## Ba2ScAgO4 (P4/mmm)
SevenNet-0 (machine-learned potential) results
remark: without LO-TO splitting
highest-frequency Γ mode without LO–TO splitting: 549 cm^-1

## HfTi₂Ga₄ (Immm), under 4 GPa
r2SCAN results
volume per atom: 15.9 Å³/atom

## C₆H₆S₆ (P2₁/c), +0.8% [010] uniaxial strain
r2SCAN+D4 results
volume per atom: 13.5 Å³/atom
lab value: unstrained C6H6S6 (P21/c): volume = 13.81 Å³/atom (293 K, diffraction)

## Pu4As3P (Pm-3m), +1% biaxial strain in the (001) plane
CHGNet 0.3.0 (machine-learned potential) results
E_strain: 1.594 meV atom⁻¹
⟨σ∥⟩ (tension positive): 1.105 GPa